Computed values

Experimentally, BaAg2SnS4 (I222) has a volume of 24.78 Å³/atom (diffraction). When BaAg2SnS4 (barium silver tin sulfide) [I222, #23] is calculated with r2SCAN+D3(BJ), the V/N is 24.7 A^3/atom.
We ran AM05 on the Fe-Pt compound Fe2Pt3 [I4/mmm, #139] (with the lattice vectors of Fe2Ni3) and found that its net spin moment is 0.93 Bohr magnetons per atom.